DFT results

| crystal | symmetry | case | theory | remark | result | experimental value |
|---|---|---|---|---|---|---|
| Ge₂TeSe₆ | #12 | - | rev-vdW-DF2 | - | cell volume per atom 24.5 Å3/atom | - |
| Al4SiC4 | P63mc | - | CAM-B3LYP | - | calculated energy band gap 5.17 eV | band gap 2.4 eV (hexagonal, single crystal, UV-Vis-NIR transmittance) |
| BaSrTl2I6 | R3 | - | DFT-HSE06 | - | effective mass of electrons 1.08 m0 | - |
| Ta3Co | Cmmm | at 8 GPa | PBEsol+DMFT | - | largest paramagnetic-state d-shell local moment at long times 0.252 μB; max. instantaneous d moment 1.463 μB; quasiparticle mass enhancement 1.161 | - |
| BaSr2Lu2O6 | I4/mmm | - | DFT-HSE06 | - | E_form -3.04 eV/atom | - |
| copper(II) selenide | #87 | cell parameters taken from AuSe | SCAN | - | density of states within about 0.2 eV of the Fermi energy 0.446 states/eV per atom | - |
| CrPt | #51 | - | DFT-r2SCAN | - | cell volume per atom 14.5 Å3/atom | - |
| Al₇P₃As₃Sb | #44 | - | AM05 | doubtful | effective mass of electrons 0.54 m0 | - |
| Ni₃Ga | #139 | +1.5% [110] uniaxial strain, lateral dimensions fixed | DFT-PBEsol | doubtful: the average over energy may be far from the value at the Fermi level itself, and can even change the other way | density of states within about 0.2 eV of the Fermi energy 1.318 states/eV per atom | - |
| K₂CaCd₂Te₄ | #12 | - | DFT-HSE06 | - | mean distance between the calcium site and the 10 closest atoms 3.467 Å | - |
| 2H-niobium ditelluride | - | - | DFT (LDA) | - | cell volume per atom 25.2 Å3/atom | NbTe2 (C2/m): volume 26.20 Å³/atom (diffraction) |
| SrFe2Ga5 | Immm | - | HSE12s | doubtful | cell volume per atom 19.5 Å3/atom | - |
| TlLuTe₂ | #194 | - | DFT-HSE06 | - | bulk modulus B 33 GPa | - |
| orthorhombic-II hafnium oxide | - | (001) in-plane biaxial strain of -3% | DFT-PBEsol | doubtful | harmonic average of the effective mass of holes over crystal directions 1.151 m0 | - |
| Ca₃GeO | #74 | +2% [100] uniaxial strain | DFT-HSE06 | - | calculated energy band gap 0.54 eV | unstrained Ca3GeO (Imma): band gap 0.8 eV (powder, diffuse reflectance) |
| SrRuO3 | P63mc | at 5 GPa | DFT-PBEsol | - | cell volume per atom 12.6 Å3/atom | SrRuO3 (Pnma) at ambient pressure: volume 12.08 Å³/atom (diffraction) |
| Ca₂Au₅Al₂ | #123 | (100) plane strained biaxially by +1%, remaining dimensions unchanged | SG4 | - | elastic strain energy 2.250 meV atom⁻¹; direction-averaged in-plane stress σip (positive for tension) 1.861 GPa | - |
| Ba₂MnMoO₆ | #225 | pressurized to 10 GPa | PBEsol+DMFT | - | largest paramagnetic-state d-shell local moment at long times 4.717 μB; max. instantaneous d moment 4.746 μB | - |
| Co₄P₄Se₃S | #146 | - | GW (G₀W₀@PBEsol) | - | calculated energy band gap 1.61 eV | - |
| AgRu | Pm-3m | - | PET-OMat-S (machine-learned potential) | - | energy difference ΔE with respect to the P4/mmm phase 213.9 meV atom⁻¹ | - |
| Sc₃Pd₂Hg | #123 | - | BEEF-vdW | - | density of states within about 0.2 eV of the Fermi energy 0.816 states/eV per atom | - |
| C₁₄H₉I | #62 | pressurized to 1.5 GPa | PET-OMAD-S+D3(BJ) (machine-learned potential) | - | minimum optical phonon frequency ω_min at the Γ point (imaginary modes negative) 11.86 1/cm | - |
| Sc2Zr6SO | Fm-3m | - | DFT-r2SCAN | - | density of states within about 0.2 eV of the Fermi energy 0.497 states/eV per atom | - |
| ScPdCu₃Ni | #160 | (0001) in-plane biaxial strain of +0.5% | DFT-r2SCAN | - | cell length a 4.837 Å; c lattice constant 11.82 Å; crystal density 8.334 g/cm³; ⟨dNN⟩ 2.546 Å; smallest first-neighbour distance of scandium 2.812 Å; maximum distance from Sc to its first-shell neighbors 2.968 Å | - |